In experiments on Ti2AlC (P63/mmc), the longitudinal speed of sound is 8.59 km/s (polycrystal, resonant ultrasound spectroscopy), the transverse speed of sound is 5.423 km/s (polycrystal, resonant ultrasound spectroscopy) and the Debye temperature is 732 K (211 MAX phase, from elastic constants).
Task: estimate the revPBE result for Ti₂AlC MAX phase.
Answer: longitudinal speed of sound 8.44 km/s, transverse speed of sound 5.30 km/s and Debye temperature 718 K

Measurements on SnSe (Fm-3m) find a volume of 27.27 Å³/atom (diffraction).
Q: What does rev-vdW-DF2 give for alpha-stannous selenide?
A: The volume is 27 Å³ per atom.

Experimentally, Co (P63/mmc) has a longitudinal speed of sound of 5.73 km/s (298 K), a transverse speed of sound of 3037 m/s (hcp, polycrystal) and a Debye temperature of 380 K (hcp, 293 K, calorimetric).
Q: What does vdW-DF3-opt2 give for hcp Co (P63/mmc)?
A: The longitudinal speed of sound is 6.44 km/s, the transverse speed of sound is 3.51 km/s and the Debye temperature is 529 K.

Measurements on Cs2 Ge3 Mg1 Se8 (P212121) find a volume of 30.95 Å³/atom (293 K, diffraction).
Q: What does r²SCAN0 give for Cs2 Ge3 Mg1 Se8 (P2₁2₁2₁)?
A: The volume is 33 Å³ per atom.

When AgGaS2 (I-42d) is measured, the formation enthalpy is -302.8 kJ/mol (298 K, EMF).
Task: estimate the rev-vdW-DF2 result for chalcopyrite silver gallium disulfide (I4̄2d).
Answer: formation energy -0.5 eV per atom

When SnSe2 (P-3m1) is measured, a = 3.81, c = 6.14 Å (single crystal).
Q: What does MS2 give for CdI2-type stannic selenide?
A: The lattice constant a is 3.841 Å and the lattice constant c is 6.610 Å.

Experimentally, VSi2 (P6422) has a formation enthalpy of -122 kJ/mol (298 K, Knudsen effusion mass spectrometry).
Q: What does optB86b-vdW give for C40 vanadium disilicide?
A: The formation energy is -0.5 eV per atom.

In experiments on Sn (Fd-3m), a = 6.5 Å (α (gray tin), diamond, 286 K).
Q: What does BEEF-vdW give for alpha-elemental tin?
A: The lattice constant a is 6.718 Å.

In the lab, La2ZrS5 (Pnma) shows a volume of 21.71 Å³/atom (100 K, diffraction).
Task: estimate the LAK result for La2ZrS5 (Pnma).
Answer: volume 23 Å³ per atom

When FeCr2O4 (Fd-3m) is measured, the C44 is 116.7 GPa (chromite, single crystal, 298 K).
Task: estimate the BEEF-vdW result for chromite (FeCr₂O₄).
Answer: elastic constant C33 209 GPa, elastic constant C44 83.6 GPa and elastic constant C66 83.6 GPa

Experiment gives EuSe2 (I4/mcm) a saturation moment per atom of 2.333 μB (tetragonal, single crystal, in a saturating field, 2 K, isothermal magnetisation).
Q: What does PBE give for EuSe₂ (europium diselenide) (I4/mcm)?
A: The net magnetic moment is 2.3 μB per atom.

Experiment gives Tl (P63/mmc) a volume of 28.04 Å³/atom (5 K, diffraction).
Q: What does r²SCAN give for alpha-elemental thallium?
A: The volume is 30 Å³ per atom.

As measured, LiFePO4 (Pnma) has a formation enthalpy of -1616 kJ/mol, or -2.393 eV/atom (triphylite, 298 K).
Task: estimate the r²SCAN+D4 result for LiFePO4 (Pnma).
Answer: formation energy -2.3 eV per atom

Task: estimate the r²SCANh result for orthorhombic BaZn₂As₂.
Answer: calculated least direct gap 0.95 eV

Q: What does r²SCAN-L give for CrF₂ (chromous fluoride) (P2₁/c) (remark: in its own antiferromagnetic order)?
A: The net magnetic moment is 0.0 μB per atom.

Q: What does HSE06+D3 give for K1 S8 Sb5 (Pc)?
A: The formation energy is -0.5 eV per atom.

Task: estimate the vdW-DF2 result for zircon erbium vanadate.
Answer: formation energy -3.4 eV per atom

Task: estimate the revPBE result for Nd10 O1 Se14 (I4₁/acd).
Answer: formation energy -1.9 eV per atom

When GeSe (Pnma) is measured, the volume is 22.91 Å³/atom (diffraction).
Task: estimate the PET-OMat (a learned potential that was trained on PBE), at its own relaxed structure and not DFT's result for alpha-germanium(II) selenide.
Answer: volume 25 Å³ per atom

As measured, PdGe (Pnma) has a volume of 15.75 Å³/atom (diffraction).
Q: What does LDA give for MnP-type palladium monogermanide?
A: The volume is 15 Å³ per atom.

Measurements on CoO (Fm-3m) find an ordered moment of 3.98 μB (for Co, at a low temperature).
Q: What does r²SCANh give for rock-salt cobaltous oxide (Fm3̄m)?
A: The spin moment of Co is 2.58 μB.

Experimentally, RbCl (Fm-3m) has a zone-centre TO phonon of 118 cm⁻¹ (single crystal, far-infrared absorption).
Task: estimate the PBE+D3 result for rock-salt rubidium chloride (Fm3̄m).
Answer: TO phonon at Γ 115 cm⁻¹

Task: estimate the r²SCANh result for Mg2Pb (Fm-3m).
Answer: calculated band gap 0.6 eV

Experimentally, ZnGeP2 (I-42d) has a = 5.465, c = 10.771 Å (chalcopyrite, 298 K).
Task: estimate the RPBE result for chalcopyrite-type zinc germanium diphosphide.
Answer: lattice constant a 5.554 Å and lattice constant c 10.935 Å